Compound, Space group, System, Theory, Remark, Calculated smallest direct gap [eV], observed
BaSrSi, F-43m, "(110) face, 5.5 Å thick", hybrid DFT (HSE06), -, 0.656, -
RbLiCl2, Cmcm, "(100) face, 8.2 Å thick", hybrid DFT (HSE06), -, 5.885, -
ferruccite (sodium tetrafluoroborate), Cmcm, "(100) face, 3.4 Å thick", HSE06@PBE, -, 9.764, -
AgAlS2 (silver aluminum sulfide), R-3m, "(11-20) face, 12.3 Å thick", hybrid DFT (HSE06), -, 2.853, "bulk AgAlS2 (I-42d): band gap 3.13 eV (single crystal, room-temperature gap)"
Hf2ZrTiSe8, P2, "sheet, 1 layer", HSE06+D3, -, 0.936, -
Mg2ZnSSe2, Cmc21, -, HISS+SOC, -, 3.894, -
AgSbS, Pnma, "(100) surface, 18.5 Å film", hybrid DFT (HSE06), -, 1.244, -
CdHg2Zn2Se5, R3m, "(11-20) face, 8.4 Å thick", DFT (r2SCAN), -, 1.432, -
Al5P4Sb, I-4, -, SCAN+rVV10, -, 1.944, -
Rb3CoH6, Fm-3m, "(110) face, 11.9 Å thick", HISS+SOC, -, 3.644, -
SrCaSn, -, "thin (110)-oriented layer, thickness ≈ 11 Å, Pb substituted for the outermost Ca", DFT (r2SCAN), doubtful: the gap is so narrow that the bands may be crossed or inverted, 0.157, -
MgCdSeTe, R3m, "(11-20) face, 6.6 Å thick", GW (G0W0 from PBEsol), -, 3.519, -